Ba2LaSbO6 (R-3): calculated and measured properties

### Static dielectric constant
| source | value | notes |
|---|---|---|
| DFT-HSE06 | 24 | calculated |
| DFT-PBEsol | 23.68 | calculated |
| DFT-r2SCAN | 22.4 | calculated |
| experiment | 15.8 | polycrystal, resonant modes of a filled microwave cavity |